DFT results

| formula | space group | system | theory | remark | result | measured |
|---|---|---|---|---|---|---|
| HfSiC$_{2}$ | P3m1 | under 6 GPa | GLLB-SC | - | computed E$_{gap}$ 2.32 eV | - |
| hexagonal MgB$_{2}$ | - | - | r2SCAN meta-GGA | - | volume 9.5 Å³/atom | volume = 9.68 Å³/atom (diffraction) |
| Heusler LiIrGa$_{2}$ | - | - | PET-OMAD-S (machine-learned potential) | - | volume 13.6 Å³/atom | volume = 13.53 Å³/atom (diffraction) |
| Sr$_{2}$TeSe | P4/mmm | - | DFT (PBE) | - | volume 34.7 Å³/atom | - |
| rocksalt TlCl | Fm$\bar{3}$m | - | PBE0 | - | computed E$_{gap}$ 3.57 eV | TlCl (Pm-3m): band gap = 3.2 eV (single crystal, luminescence excitation spectra) |
| Pt2CuIn | P4/mmm | on the lattice of Pt2CuAl | DFT (PBEsol) | without LO-TO splitting | highest-frequency Γ mode without LO–TO splitting 257 cm⁻¹ | - |
| rhombohedral Sb | R-3m | at 1.5 GPa | PBEsol+SOC | - | computed E$_{gap}$ 0.00 eV | Sb (amorphous) at ambient pressure: band gap = 0.1 eV |
| Heusler TiCu$_{2}$Al | - | - | DFT (PBEsol) | - | computed E$_{gap}$ 0.00 eV | - |
| elpasolite Cs$_{2}$AgBiBr$_{6}$ | - | under 3 GPa | HSE06@PBE | - | computed E$_{gap}$ 1.96 eV | Cs2AgBiBr6 (double perovskite, Fm-3m) at ambient pressure: band gap = 2.19 eV |
| calcite-type GaBO3 | R-3c | - | r2SCAN meta-GGA | - | conduction-band effective mass 0.56 m_0 | - |
| ScMgGe | P6$_{3}$mc | keeping the ScAuGe lattice | r2SCAN meta-GGA | - | N(E) within ~0.2 eV of E$_{F}$ 0.549 states/eV per atom | - |
| Al$_{2}$PSb | P$\bar{4}$m2 | under 2 GPa | SCAN | - | volume 23.8 Å³/atom | - |
| CrB-type VB | Cmcm | - | revPBE | - | N(E) within ~0.2 eV of E$_{F}$ 0.291 states/eV per atom; mean Fermi velocity ⟨v$_{F}$⟩ 4.019 10⁵ m/s | - |
| antifluorite Li$_{2}$Se | Fm$\bar{3}$m | - | GW (G0W0 from PBEsol) | - | computed minimum vertical band gap 5.034 eV | - |
| KH | Fm$\bar{3}$m | - | DFT (PBE) | - | K$_{0}$ 14 GPa | bulk modulus = 15.6 GPa (powder, high-pressure X-ray diffraction) |
| zinc-blende InP | F-43m | - | PW91 | - | hole effective mass (harmonic mean over directions) 0.117 m_0 | hole mass = 0.64 m_e (density-of-states) |
| cubic SrF2 | Fm-3m | at 3 GPa | HSE06@PBE | - | computed minimum vertical band gap 9.440 eV | - |
| NaCl-type ScAs | - | (001) in-plane biaxial strain of -2% | r2SCAN meta-GGA | - | N(E) within ~0.2 eV of E$_{F}$ 0.109 states/eV per atom; orientationally averaged unscreened plasma frequency 2.757 eV; Drude ħω_p (ab-plane component) 2.795 eV; free-carrier plasma energy in the c direction 2.679 eV; orientation-averaged ρλ product 48.90 10⁻¹⁶ Ω m²; resistivity–mean free path product in the basal plane 47.84 10⁻¹⁶ Ω m² | - |
| NaAg$_{2}$Sb | Fm$\bar{3}$m | - | SevenNet-l3i5 (machine-learned potential) | - | single-crystal elastic constant C11 45.47 GPa; single-crystal elastic constant C12 48.18 GPa; single-crystal elastic constant C44 13.88 GPa | - |
| rock-salt NbC | Fm-3m | at 10 GPa | DFT (PBEsol) | - | ρ(300 K) 15.3 μΩ cm | NbC (cubic, Fm-3m) at ambient pressure: resistivity = 51 μΩ cm |
| MgHgS$_{2}$ | P$\bar{4}$m2 | (001) in-plane biaxial strain of -1% | DFT (PBE) | - | computed E$_{gap}$ 1.08 eV | - |
| Al$_{3}$P$_{2}$As | I$\bar{4}$m2 | - | DFT (PBEsol) | - | single-crystal elastic constant C13 62.17 GPa; single-crystal elastic constant C33 120.0 GPa; single-crystal elastic constant C44 56.60 GPa; isotropic Poisson ratio (VRH) 0.274; empirical Vickers hardness estimate 6.587 GPa; polycrystalline longitudinal sound velocity 7.026 km s⁻¹ | - |
| TiWMoNi | F$\bar{4}$3m | - | r2SCAN meta-GGA | - | volume 14.5 Å³/atom | - |
| LaAu | Cmcm | - | PET-OMat-S (machine-learned potential) | - | ΔH$_{f}$ -0.85 eV atom⁻¹ | - |